Calculated properties

| Formula | Space group | Case | Theory | Remark | Result | measured |
|---|---|---|---|---|---|---|
| LaRhAl5 | P4/mmm | - | PBEsol | - | bulk modulus 93 GPa | - |
| tetragonal Pt2AuAl | P4/mmm, #123 | - | HSE06 | - | elastic constant C33 302.9 GPa; elastic constant C44 107.3 GPa; Poisson's ratio (Hill average) 0.321; longitudinal speed of sound in a polycrystal 4.434 km/s; transverse speed of sound in a polycrystal 2.277 km/s; elastic Debye temperature 306.4 K | - |
| monoclinic ordered CaHf0.5Zr0.5Sb0.5P1.5 | Pm, #6 | - | r2SCAN+SOC | - | density of states within about 0.2 eV of the Fermi level 0.141 states/eV per atom | - |
| tetragonal WPt2Ni | I-4m2, #119 | - | EAM (force field) | doubtful: it relaxed to a cell whose proportions differ from the given one's by over 8%; without LO-TO splitting | top optical phonon 205 cm⁻¹ | - |
| tetragonal CaCoMnGe2 | I-4m2, #119 | (001) biaxial strain, ε∥ = +1.5%, ε⊥ = 0 | PET-OMat-S (machine-learned potential) | - | lowest optical phonon at the zone centre (negative if imaginary) 102.8 cm⁻¹ | - |
| monoclinic Te4Sb3AsCl4 | Cm, #8 | - | rVV10 | - | lowest optical phonon at the zone centre (negative if imaginary) 37.54 cm⁻¹ | - |
| CuSbTe | Pmn21 | on the lattice of NiSbTe | PBEsol | - | resistivity at 300 K 30.8 μΩ cm | - |
| rhombohedral LiAgPb2I6 | R3, #146 | 4 GPa | HSE06 | - | theoretical band gap 3.21 eV | - |
| cubic Zn2Ge | Fm-3m, #225 | using the Zn2Si cell parameters | LDA+SOC | - | density of states within about 0.2 eV of the Fermi level 0.200 states/eV per atom; mean Fermi velocity 10.39 10⁵ m/s | - |
| GaBiO4 | Cmmm | - | BEEF-vdW | without LO-TO splitting | top optical phonon 637 cm⁻¹ | - |
| In7P4As3 | R3m | - | LDA | doubtful: the gap is so narrow that the bands may be crossed or inverted | theoretical band gap 0.02 eV | - |
| hexagonal NaAgLiSb | P6_3mc, #186 | - | HSE06 | doubtful: the cell and its end members may not have kept one structure | energy of mixing from Na2LiSb and Ag2LiSb in the P63/mmc structure -4.845 meV/atom | - |
| monoclinic ordered TlI0.25Cl0.75 | Cm, #8 | - | rVV10 | - | energy of formation -1.06 eV per atom | - |
| orthorhombic Ag3Bi | Pmmn, #59 | using the Ag3Sb cell parameters | HSE06 | - | lowest optical phonon at the zone centre (negative if imaginary) 53.14 cm⁻¹ | - |
| tetragonal ordered Hf1.5Ti0.5Rh | P4mm, #99 | - | PET-OMAD-S (machine-learned potential) | - | bulk modulus 145 GPa | - |
| tetragonal V2Ga | I4/mmm, #139 | - | PET-MAD-S 1.6 (machine-learned potential) | - | energy of formation -0.23 eV per atom | - |
| monoclinic ordered In0.25Al0.75P0.5Sb0.5 | Cm, #8 | [010]–[001] shear strain: +2.25% | HSE06 | without LO-TO splitting | top optical phonon 395 cm⁻¹ | - |
| rhombohedral Zn2Ga2O5 | R3m, #160 | - | r2SCAN+D4 | - | hole mass (harmonic mean over directions) 1.310 m_e | - |
| LiZrRhGe | F-43m | - | MS2 | - | volume 14.9 Å³ per atom | - |
| alpha-elemental tin | Fd-3m, #227 | [110]–[001] shear strain: +6.75% | TPSS | - | density of states within about 0.2 eV of the Fermi level 0.091 states/eV per atom; energy relative to the unstrained cell 12.73 meV/atom; shear stress 1.769 GPa | - |
| Sc6Ga2O | Fm-3m | - | r2SCAN | - | electron-phonon coupling constant λ 0.614; electrons' mean free path at 300 K 2.211 nm | - |
| monoclinic yttrium monoaluminate | P2_1/m, #11 | - | LDA | - | bulk modulus 152 GPa | YAlO3 (Pnma): bulk modulus 192 GPa (isothermal equation of state from diffraction to 8.8 GPa) |
| spinel cadmium gallium oxide | Fd-3m, #227 | - | rev-vdW-DF2 | - | volume 11.9 Å³ per atom | - |
| trigonal Pb3SeTe2 | P-3m1, #164 | - | CHGNet 0.3.0 (machine-learned potential) | - | lowest optical phonon at the zone centre (negative if imaginary) 11.12 cm⁻¹ | - |